- Mg2SnGeN4 [Pc]: AFQMC on cohesion (against r2SCAN) AFQMC correction to the cohesive energy 0.05 eV per atom
- tetragonal CoGa4Al [I4/mcm], (100) surface, no spin: GGA-PBEsol electron work function 4.3 eV
- rhombohedral BiSbTeSe2 [R3m]: r2SCAN+rVV10 G 21 GPa, E 51 GPa
- orthorhombic FeUO4 [Pca21]: r2SCAN+U G 53 GPa, E 141 GPa
- monoclinic Y2MnCrO6 [P21/c]: r²SCAN atomic volume 11 Å^3/atom
- cubic NaSbF6 [Fm-3m]: HSE HSE06 bulk modulus 21.8 GPa, G_HSE06 9 GPa, E (HSE06) 25 GPa
- orthorhombic LaAl [Cmcm]: r²SCAN E_f -0.5 eV per atom
- epsilon-Cu3Sb [Pmmn]: r²SCAN K0 97 GPa
- rhombohedral SnV6O12 [R-3]: r2SCAN+U atomic volume 10 Å^3/atom
- Ni2V4O9 [C2/c]: r2SCAN+U+rVV10 K0 205 GPa
- hexagonal AlTi2V2N3 [P63/mmc], no spin: r²SCAN calculated electronic band gap 0.0 eV
- tetragonal NdNiC [P42/mmc]: r²SCAN calculated density 7.23 g/cm^3, formation energy ΔEcp relative to the most competing phases -29 meV/atom, electronic density of states at the Fermi level N(EF) 0.33 per eV per atom
- monoclinic BaAs2P [C2/m]: r2SCAN+rVV10 G 25 GPa, E 62 GPa
- tetragonal CuMg2AlSe4 [I-42m]: r²SCAN calculated density 3.97 g/cm^3, formation energy ΔEcp relative to the most competing phases 18 meV/atom, atomization energy per atom 3.73 eV per atom
- cubic KTl2ScF6 [Fm-3m]: r²SCAN calculated density 5.53 g/cm^3, formation energy ΔEcp relative to the most competing phases 21 meV/atom, atomization energy per atom 4.52 eV per atom
- tetragonal MnCo8 [I4/mmm]: r²SCAN K0 195 GPa
- CaAs3 [P-1]: HSE calculated electronic band gap 0.0 eV; vs experiment: band gap = 0.17 eV (roughly, at an unstated temperature, by magneto-infrared spectroscopy, on a single crystal)
- tetragonal YIn(AsO4)2 [I-4m2]: r²SCAN E_f -2.1 eV per atom
- monoclinic Ba2CaI6 [P21/c]: diffusion Monte Carlo on cohesion (with LDA's fixed nodes, against r2SCAN+rVV10) DMC correction to the cohesive energy -0.19 eV per atom
- monoclinic Ni5O6 [C2/m], (131) surface: r²SCAN surface energy per unit area 1.1 J m⁻²
- NaBr [P63/mmc], (0001) surface: r²SCAN surface energy per unit area 0.1 J m⁻²; vs experiment: NaBr (Fm-3m): surface energy = 0.178 J/m² ((001) face, extrapolated to 0 K, cleavage or contact angle)
- rock-salt ScS: LDA atomic volume 17 Å^3/atom; vs experiment: volume = 17.23 Å³/atom (diffraction)
- orthorhombic CsPOS2 [Pnna]: r2SCAN+rVV10 G 10 GPa, E 25 GPa
- orthorhombic ordered MgSe0.8S0.2 [Immm], (105) surface: r2SCAN+rVV10 ionization potential (IP) 5.7 eV
- monoclinic RbCu2S3 [C2/m]: r2SCANh E_f -0.5 eV per atom
- monoclinic Nb2VC2 [C2/m]: r²SCAN calculated density 7.09 g/cm^3, formation energy ΔEcp relative to the most competing phases 39 meV/atom, atomization energy per atom 7.16 eV per atom, electronic density of states at the Fermi level N(EF) 0.41 per eV per atom
- SmRhGe3 [I4mm]: r²SCAN E_f -0.7 eV per atom
- Mn5Ti(PO4)6 [P1]: r2SCAN+U (remark: the magnetic order is undecided) maximum local magnetic moment 4.23 μ_B, saturation magnetization 0.35 T, energy by which FM order is favored over the best competing order -2 meV per magnetic atom
- triclinic FeCo4Ni7 [P-1]: r²SCAN atomic volume 11 Å^3/atom
- orthorhombic LaNiGe3 [Cmmm]: r²SCAN K0 98 GPa
- monoclinic TaSb2 [C2/m], reaction: release_Sb: the RPA on a reaction (on r2SCAN's orbitals) energy to release solid antimony in the random-phase approximation 0.28 eV per Sb atom
- Na6Zn(SO4)4·2H2O [P-1]: r2SCAN+rVV10 net spin moment 0.0 μ_B/atom